First-principles data

Q: What does PET-OMAD-S (machine-learned potential) give for FeSi-type AuBe?
A: The formation energy from the elements is -0.21 eV/atom.

Q: What does vdW-DF-cx give for a free-standing 2D crystal of ordered Zr<sub>0.5</sub>Ti<sub>0.5</sub>Se<sub>2</sub> (P2/m, monoclinic) (3 layers) (remark: doubtful)?
A: The mean density of states in a window of roughly ±0.2 eV centred on E<sub>F</sub> is 0.161 states/eV per atom.

Task: estimate the HSE06 result for ordered AlP<sub>0.5</sub>As<sub>0.5</sub> (R3m, rhombohedral).
Answer: calculated bandgap 2.07 eV

Task: estimate the LDA result for a neutral antimony-site vacancy (site 2 of 3) in BiSb<sub>3</sub>SeTe<sub>5</sub> (Cm, monoclinic) (30-atom cell).
Answer: calculated max. energy gap near E<sub>F</sub> 0.341 eV and calculated occupied-unoccupied gap 0.000 eV

Q: What does PBEsol give for BaSrSbVO<sub>6</sub> (F-43m, cubic) (remark: doubtful)?
A: The mean density of states in a window of roughly ±0.4 eV centred on E<sub>F</sub> is 0.391 states/eV per atom and the electron spin polarization in an energy window around E<sub>F</sub> is 96.77 %.

Q: What does PBE give for a neutral gold-site vacancy in Au<sub>2</sub>Cu (P-3m1, trigonal) (27-atom cell)?
A: The average outward displacement of the defect's nearest neighbors is -0.060 Å and the max. displacement of host atoms is 0.102 Å.

Experiment gives Si3N4 (P63/m) a formation enthalpy of -828 kJ/mol, or -1.226 eV/atom (powder, 298.15 K, fluorine combustion calorimetry).
Task: estimate the PBE result for β-Si3N4 (P63/m) (remark: doubtful).
Answer: formation energy from the elements -1.10 eV/atom

Task: estimate the optB88-vdW result for WNbGeSi3 (Pm).
Answer: V/N 15.0 Å³/atom

Q: What does r2SCAN give for La substituting for Th in ThSbTe (P4/nmm) (1 in 8)?
A: The lattice parameter a is 4.449 Å, the c-axis length is 9.221 Å, the average distance from the dopant site to its 9 nearest neighbors is 3.339 Å and the ΔV<sub>atom</sub>/V<sub>atom</sub> is 0.459 %.

Task: estimate the PBE result for CSi<sub>2</sub> (C2/m, monoclinic).
Answer: lattice parameter a 11.28 Å, b 3.233 Å, c-axis length 4.891 Å, mass density 2.817 g/cm³, average distance from each atom to its closest neighbor 1.818 Å and angle between the a and c axes of the conventional cell 115.7 °

Q: What does WC give for ordered Nb<sub>0.5</sub>Ta<sub>0.5</sub>Al<sub>3</sub> (Cmmm, orthorhombic)?
A: The mean density of states in a window of roughly ±0.4 eV centred on E<sub>F</sub> is 0.179 states/eV per atom.

Task: estimate the LDA result for LaAl<sub>2</sub>Pb<sub>2</sub>(10-11) surface (P-3m1, trigonal) (7.3 Å film).
Answer: E<sub>vac</sub> − E<sub>F</sub> 4.19 eV

Task: estimate the PBEsol result for ordered Si<sub>1.5</sub>Ge<sub>0.5</sub>C (I-4m2, tetragonal).
Answer: V/N 13.1 Å³/atom

Q: What does PET-OMAD-S (machine-learned potential) give for a neutral scandium-on-aluminum antisite in ordered Sc<sub>0.75</sub>Al<sub>0.25</sub>N (Pmmm, orthorhombic) (under +0.75% of biaxial strain in the (100) plane ({110} on the underlying cubic axes), 32-atom cell, from the pure elements)?
A: The defect formation energy is -2.01 eV.

Q: What does r2SCAN give for CsKPdBr<sub>4</sub> (Pmmm, orthorhombic)?
A: The formation energy from the elements is -1.47 eV/atom.

Task: estimate the PBEsol result for neutral interstitial chlorine in ordered CsCl<sub>0.5</sub>Br<sub>0.5</sub> (P4/mmm, tetragonal) (under +1.2% of biaxial strain in the (001) plane, 32-atom cell).
Answer: total spin magnetic moment of the cell 1 Bohr magnetons and maximum atom-resolved spin moment 0.352 Bohr magnetons

When CsMn2P2 (I4/mmm) is measured, the volume is 23.87 Å³/atom (diffraction).
Q: What does PET-OMat-S (machine-learned potential) give for CsMn<sub>2</sub>P<sub>2</sub> (I4/mmm, tetragonal)?
A: The V/N is 21.7 Å³/atom.

Q: What does AM05 give for a neutral molybdenum-site vacancy in a sheet of MoS<sub>2</sub> (36-atom cell, Mo-rich) (remark: doubtful: it includes the strain energy of another functional's geometry)?
A: The defect formation energy is 7.56 eV.

Task: estimate the PBE result for Cr substituting for Mo in HfZrMo4 (F-43m) (6.25% Cr).
Answer: lattice parameter a 7.563 Å, average distance from the dopant site to its 6 nearest neighbors 2.626 Å and ΔV<sub>atom</sub>/V<sub>atom</sub> -1.118 %

Q: What does PW91 give for a (001)-oriented film of Mo<sub>2</sub>Fe (about 13 Å thick ({110} on the underlying cubic axes))?
A: The total magnetic moment per atom is 0.72 Bohr magnetons per atom.

Task: estimate the GW (G₀W₀@PBE) result for YScAlInN<sub>4</sub> (Pmm2, orthorhombic).
Answer: calculated bandgap 2.40 eV

Q: What does PET-OMAD-S (machine-learned potential) give for a neutral Au vacancy in ScAuGe (P63mc) (36-atom cell, from the pure elements)?
A: The defect formation energy is 1.24 eV.

Q: What does LDA give for the (001) surface of δ′-Ti2N (I41/amd) (11.0 Å film)?
A: The mean density of states in a window of roughly ±0.2 eV centred on E<sub>F</sub> is 0.606 states/eV per atom.

Q: What does PBE+D3(BJ) give for molybdenum-site bismuth in WMoS<sub>3</sub>Se (P3m1, trigonal) (25% Bi)?
A: The lattice parameter a is 3.288 Å, the c-axis length is 12.05 Å, the average distance from the dopant site to its 6 nearest neighbors is 2.627 Å and the ΔV<sub>atom</sub>/V<sub>atom</sub> is 5.112 %.